C2H6N2S (P-1): theory against experiment

Volume: calculated: r²SCAN+rVV10 9.58 Å³/atom | expt.: 10.06 Å³/atom (100 K, diffraction)